Simulation summary

Compound & Symmetry & Case & experiment & Method & Result \\
\hline
TaW3Ag2 & Cmmm & - & - & HSE06 & DOS within ~0.2 eV of EF 0.502 states/eV per atom \\
HfAuCu4 & F-43m & under an applied pressure of 2 GPa & - & optB86b-vdW & DOS within ~0.2 eV of EF 0.511 states/eV per atom \\
YRhIn2 & Cmcm & +0.8% biaxial strain parallel to (100) & - & PBEsol & DOS within ~0.2 eV of EF 0.565 states/eV per atom; strain energy 0.830 meV atom⁻¹; direction-averaged in-plane stress σip (positive for tension) 0.656 GPa \\
TiSnTe4 & P3m1 & - & - & rVV10 & DOS within ~0.2 eV of EF 0.665 states/eV per atom; G_Hill 7.53 GPa; modulus of elasticity (Hill average) 20.88 GPa; elastic tensor component C11 58.12 GPa; elastic tensor component C12 29.73 GPa; elastic tensor component C13 20.31 GPa \\
HfZrCB & P4/mmm & - & - & SCAN & DOS within ~0.2 eV of EF 0.346 states/eV per atom; average electron speed at the Fermi level 7.030 10⁵ m/s \\
ordered Ge0.25Sn0.75 & I-42d & - & - & TASK & DOS within ~0.2 eV of EF 0.007 states/eV per atom \\
LaAuGa6 & P4/mmm & +1% biaxial strain parallel to (100) & - & r2SCAN & DOS within ~0.2 eV of EF 0.251 states/eV per atom; strain energy 1.309 meV atom⁻¹; direction-averaged in-plane stress σip (positive for tension) 0.939 GPa \\
MgTiZnGa & Pmmm & - & - & PBEsol & DOS within ~0.2 eV of EF 0.453 states/eV per atom; average electron speed at the Fermi level 4.359 10⁵ m/s; G_Hill 62.20 GPa; modulus of elasticity (Hill average) 152.8 GPa; polarization-averaged intraband plasma energy 4.180 eV; directionally averaged resistivity–mean free path product 14.98 10⁻¹⁶ Ω m² \\
ZrMo3Ge2 & I4mm & at the lattice parameters of ZrTi3Ge2 & - & PBEsol & DOS within ~0.2 eV of EF 0.929 states/eV per atom; polarization-averaged intraband plasma energy 4.364 eV; bare in-plane plasma frequency ωp,ab 4.486 eV; free-carrier plasma energy in the c direction 4.108 eV; directionally averaged resistivity–mean free path product 10.24 10⁻¹⁶ Ω m²; product of resistivity and electron mean free path in the ab plane 9.551 10⁻¹⁶ Ω m² \\
fcc iridium & - & +0.8% biaxial strain parallel to (111) & Ir (Fm-3m): product of resistivity and mean free path 3.8 10⁻¹⁶ Ω m² (film, 295 K, by Fuchs' model, Fuchs-Sondheimer fit of resistivity against thickness) & r2SCAN & DOS within ~0.2 eV of EF 0.909 states/eV per atom; average electron speed at the Fermi level 7.944 10⁵ m/s; polarization-averaged intraband plasma energy 10.68 eV; bare in-plane plasma frequency ωp,ab 10.68 eV; free-carrier plasma energy in the c direction 10.68 eV; directionally averaged resistivity–mean free path product 3.762 10⁻¹⁶ Ω m² \\
Zr2Se & P-3m1 & on the lattice of Zr2S & - & r2SCAN & DOS within ~0.2 eV of EF 0.327 states/eV per atom; average electron speed at the Fermi level 3.169 10⁵ m/s \\
LaScPtSi2 & I-4m2 & - & - & PBEsol & DOS within ~0.2 eV of EF 0.318 states/eV per atom; G_Hill 59.84 GPa; modulus of elasticity (Hill average) 153.6 GPa; elastic tensor component C11 188.0 GPa; elastic tensor component C12 88.26 GPa; elastic tensor component C13 80.17 GPa \\
MgHf2C & R-3m & - & - & PBEsol & DOS within ~0.2 eV of EF 0.460 states/eV per atom; average electron speed at the Fermi level 3.635 10⁵ m/s; G_Hill 38.35 GPa; modulus of elasticity (Hill average) 102.2 GPa; elastic tensor component C11 254.6 GPa; elastic tensor component C12 54.39 GPa \\
CuSn4 & Ccce & - & - & r2SCAN & DOS within ~0.2 eV of EF 0.400 states/eV per atom \\
Zr6CuSn & Pm-3 & - & - & PBEsol & DOS within ~0.2 eV of EF 0.643 states/eV per atom; G_Hill 57.32 GPa; modulus of elasticity (Hill average) 146.7 GPa; elastic tensor component C11 214.2 GPa; elastic tensor component C12 59.60 GPa; elastic tensor component C44 46.86 GPa \\
Hf3TiPd2 & P4mm & - & - & PBEsol & DOS within ~0.2 eV of EF 0.656 states/eV per atom; G_Hill 62.60 GPa; modulus of elasticity (Hill average) 164.8 GPa; elastic tensor component C11 237.1 GPa; elastic tensor component C12 97.16 GPa; elastic tensor component C13 126.0 GPa \\
La3YO & Pm-3m & under an applied pressure of 0.5 GPa & - & HSE06 & DOS within ~0.2 eV of EF 0.725 states/eV per atom \\
Mg2EuAs2 & P-3m1 & -1% biaxial strain parallel to (0001) & - & r2SCAN & DOS within ~0.2 eV of EF 0.756 states/eV per atom; spin polarization P close to the Fermi level 99.91 %; largest single-site spin moment (m_max) 6.909 μB; strain energy 1.976 meV atom⁻¹; direction-averaged in-plane stress σip (positive for tension) -1.313 GPa \\
In5N2PAs2 & R3m & +2.4% biaxial strain parallel to (0001), zero out-of-plane strain & - & PBEsol & DOS within ~0.2 eV of EF 0.092 states/eV per atom; strain energy 12.18 meV atom⁻¹; direction-averaged in-plane stress σip (positive for tension) 3.456 GPa \\
Ta2VCo2Cu & C2/m & - & - & rVV10 & DOS within ~0.2 eV of EF 1.139 states/eV per atom \\
L12 MnPt3 & - & - & ordered moment 3.6 μB (Cu3Au type, for Mn, 77 K, neutron diffraction and magnetization) & PBEsol+SOC & DOS within ~0.2 eV of EF 0.862 states/eV per atom; largest single-site spin moment (m_max) 3.704 μB; maximum magnitude of the site-projected orbital moment 0.016 μB \\
VW2 & I4/mmm & +1.5% shear strain between [001] and [110] & - & HSE06 & DOS within ~0.2 eV of EF 0.393 states/eV per atom; average electron speed at the Fermi level 7.548 10⁵ m/s; strain energy 0.788 meV atom⁻¹; shear stress τ 1.190 GPa \\
YPdZnGe2 & I-4m2 & - & - & LDA & DOS within ~0.2 eV of EF 0.198 states/eV per atom \\
TiNiAg & I4mm & - & - & PBEsol & DOS within ~0.2 eV of EF 0.440 states/eV per atom; average electron speed at the Fermi level 3.690 10⁵ m/s; G_Hill 57.97 GPa; modulus of elasticity (Hill average) 154.8 GPa; elastic tensor component C11 201.3 GPa; elastic tensor component C12 164.8 GPa \\
Ag3Sb & Pmmn & +0.75% biaxial strain parallel to (010) & - & HISS+SOC & DOS within ~0.2 eV of EF 0.110 states/eV per atom; strain energy 0.707 meV atom⁻¹; direction-averaged in-plane stress σip (positive for tension) 0.751 GPa \\
V2MoCu & P4/mmm & - & - & MS-B86bl & DOS within ~0.2 eV of EF 1.013 states/eV per atom; average electron speed at the Fermi level 2.717 10⁵ m/s \\
Hf2TiNbGe2 & P-4m2 & - & - & HSE06 & DOS within ~0.2 eV of EF 0.394 states/eV per atom \\
ScV2B6 & P6/mmm & - & - & LAK & DOS within ~0.2 eV of EF 0.301 states/eV per atom \\
manganese aluminum & Cmcm & - & MnAl (τ, P4/mmm): ordered moment 1.94 μB (for Mn) & HSE06 & DOS within ~0.2 eV of EF 0.418 states/eV per atom; spin polarization P close to the Fermi level -51.24 %; largest single-site spin moment (m_max) 3.924 μB \\
YV2Ge2 & I4/mmm & - & - & HSE06 & DOS within ~0.2 eV of EF 0.237 states/eV per atom; G_Hill 72.51 GPa; modulus of elasticity (Hill average) 184.5 GPa; elastic tensor component C11 182.2 GPa; elastic tensor component C12 131.1 GPa; elastic tensor component C13 79.16 GPa \\
Zr2CuZn & P4/mmm & - & - & PBEsol & DOS within ~0.2 eV of EF 0.942 states/eV per atom; average electron speed at the Fermi level 2.562 10⁵ m/s; G_Hill 30.07 GPa; modulus of elasticity (Hill average) 83.39 GPa; elastic tensor component C11 143.1 GPa; elastic tensor component C12 111.2 GPa \\
NbAgGa2 & P4/mmm & - & - & SCAN & DOS within ~0.2 eV of EF 0.250 states/eV per atom \\